First-principles data

RhPdZnGa (space group F-43m) by MACE-MPA-0 (machine-learned potential) → longitudinal sound speed in the polycrystalline material 4.616 km s⁻¹, polycrystalline transverse sound velocity 2.027 km s⁻¹, Debye temperature derived from elastic moduli 281.5 K
Mg3Cu6Al2Ga (space group C2/m) by GGA-PBEsol → longitudinal sound speed in the polycrystalline material 5.246 km s⁻¹, polycrystalline transverse sound velocity 2.778 km s⁻¹, Debye temperature derived from elastic moduli 385.7 K
HfZr2Nb6Mo3 (space group Cmmm) by GGA-PBEsol → longitudinal sound speed in the polycrystalline material 4.939 km s⁻¹, polycrystalline transverse sound velocity 2.267 km s⁻¹, Debye temperature derived from elastic moduli 290.9 K
Rh6GaSn (space group Cmmm) by GGA-PBEsol → longitudinal sound speed in the polycrystalline material 5.594 km s⁻¹, polycrystalline transverse sound velocity 2.858 km s⁻¹, Debye temperature derived from elastic moduli 393.3 K
Mg2SnSiO6 (space group R3) by DFT-LDA → longitudinal sound speed in the polycrystalline material 7.993 km s⁻¹, polycrystalline transverse sound velocity 4.550 km s⁻¹, Debye temperature derived from elastic moduli 705.7 K
ZrTi5O3 (space group P31m) by GGA-PBEsol → longitudinal sound speed in the polycrystalline material 7.679 km s⁻¹, polycrystalline transverse sound velocity 4.312 km s⁻¹, Debye temperature derived from elastic moduli 614.4 K
ScTiB4 (space group Immm) by GGA-PBEsol → longitudinal sound speed in the polycrystalline material 11.51 km s⁻¹, polycrystalline transverse sound velocity 7.603 km s⁻¹, Debye temperature derived from elastic moduli 1189 K; vs experiment: Sc0.5Ti0.5B2 (alloy, P6/mmm): Debye temperature = 1060 K (calorimetric)
Ba3GeO5 (space group P-43m) by MACE-MPA-0 (machine-learned potential) → longitudinal sound speed in the polycrystalline material 4.394 km s⁻¹, polycrystalline transverse sound velocity 2.175 km s⁻¹, Debye temperature derived from elastic moduli 267.6 K
Mg2AgSb (space group Fm-3m) by GGA-PBEsol → longitudinal sound speed in the polycrystalline material 3.954 km s⁻¹, polycrystalline transverse sound velocity 1.984 km s⁻¹, Debye temperature derived from elastic moduli 240.6 K
rock-salt LiBr by PET-OMAD-S (machine-learned potential) → longitudinal sound speed in the polycrystalline material 3.894 km s⁻¹, polycrystalline transverse sound velocity 2.287 km s⁻¹, Debye temperature derived from elastic moduli 279.0 K; vs experiment: longitudinal speed of sound = 3.621 km/s (isotropic speed), transverse speed of sound = 2.059 km/s (rock salt, 300 K, Hill average of single-crystal elastic constants, ultrasonic pulse), Debye temperature = 267 K (NaCl type, diffraction, from X-ray Debye-Waller factors)
Heusler VFe2Ga by PET-OMAD-S (machine-learned potential) → longitudinal sound speed in the polycrystalline material 6.720 km s⁻¹, polycrystalline transverse sound velocity 3.710 km s⁻¹, Debye temperature derived from elastic moduli 549.4 K
Mo6AlSn (space group Pm-3) by GGA-PBEsol → longitudinal sound speed in the polycrystalline material 6.457 km s⁻¹, polycrystalline transverse sound velocity 3.563 km s⁻¹, Debye temperature derived from elastic moduli 472.9 K